Calculated properties

europium palladium germanide EuPdGe3 (I4mm), on the lattice of EuNiGe3; PBEsol+U+SOC; magnetic moment per atom: 1.38 μB/atom
SrMgCu2Zn2 (P-3m1); PET-OMat-S (machine-learned potential) (remark: without LO-TO splitting); highest-frequency Γ mode without LO–TO splitting: 238 cm^-1
intermetallic Mn3CoSn8 (P422); HSE; enthalpy of formation: 0.04 eV per atom
Al7As2Sb5 (R3m); r²SCAN; lowest q = 0 optical phonon frequency ν_opt (minus sign if imaginary): 33.33 cm^-1
scandium hafnium tin nitride ScHfSnN (P63mc); MACE-MPA-0 (machine-learned potential); average volume per atom: 16.9 Å^3/atom
LaCN2Cl (P21/m); HSE; computed band gap Eg: 4.70 eV
Sn3SiO8 (R-3); GGA-PBEsol; effective mass of electrons: 0.18 m_0
Ag2Ga2TeS3 (C2); HSE12s; computed band gap Eg: 2.04 eV
intermetallic SrZn5 (P6/mmm); AM05; enthalpy of formation: -0.17 eV per atom
VRuSb (F-43m), on the lattice of VFeSb; PBE0; computed band gap Eg: 1.72 eV
ordered Mg0.75Zn0.25O (Pmm2), -1.5% biaxial strain in the (001) plane; rigid-ion Morse (force field); average volume per atom: 11.0 Å^3/atom
RbCO3 (R-3c), -3.6% biaxial strain in the (11-20) plane; r²SCAN+SOC; average volume per atom: 19.4 Å^3/atom [experiment: unstrained RbCO3 (P21/c): volume = 15.37 Å³/atom (diffraction)]
scheelite LuNbO4 (I41/a); HSE; density ρ: 7.697 g/cm³; mean distance to the closest neighbouring atom: 1.935 Å; unit-cell parameter a: 5.137 Å; c: 10.85 Å; average distance from Lu to its 8 nearest neighbors: 2.322 Å
VIr3Al2 (P4/mmm); HISS; D(E) averaged from about 0.4 eV below to about 0.4 eV above EF: 0.305 states/eV per atom
Ba3AlO4F (I4/mcm); optB88-vdW (remark: doubtful: it includes the strain energy of another functional's geometry); enthalpy of formation: -3.36 eV per atom
chalcopyrite CuBSe2, +0.5% biaxial strain in the (001) plane; r²SCAN+D3(BJ); static dielectric constant: 9.8
Mg2HgZn5S8 (P3m1); GGA-PBEsol; c13: 45.15 GPa; c33: 129.0 GPa; c44: 19.36 GPa; Poisson's ratio (Hill): 0.339; longitudinal sound velocity vl (polycrystalline): 4.958 km/s; speed of sound (shear waves, polycrystal): 2.445 km/s
K4PtP2S8 (P-1); GGA-PBEsol (remark: without LO-TO splitting); highest-frequency Γ mode without LO–TO splitting: 590 cm^-1
BaScPt2Zn (I-4m2); SevenNet-0 (machine-learned potential); c44: 21.76 GPa; Poisson's ratio (Hill): 0.362; longitudinal sound velocity vl (polycrystalline): 3.160 km/s; speed of sound (shear waves, polycrystal): 1.468 km/s; elastic-constant Debye temperature TD: 173.8 K
AuNO2F6 (P2/m), at 0.5 GPa; rVV10; lowest q = 0 optical phonon frequency ν_opt (minus sign if imaginary): 27.53 cm^-1
alpha-tellurium(IV) oxide, -2% biaxial strain in the (110) plane; r²SCAN (remark: without LO-TO splitting); highest-frequency Γ mode without LO–TO splitting: 778 cm^-1 [experiment: TeO2 (P41212): highest zone-centre phonon = 786 cm⁻¹ (at 85 K, by Raman scattering, on a single crystal)]
tin lead titanium oxide SnPbTi2O6 (I4mm); r²SCAN (remark: doubtful: two programs disagree under PBEsol); c: 9.155 Å
indium gallium antimonide In2GaSb3 (P3m1); GGA-PBEsol; enthalpy of formation: -0.07 eV per atom
GeSSe (Cc); LAK; enthalpy of formation: -0.37 eV per atom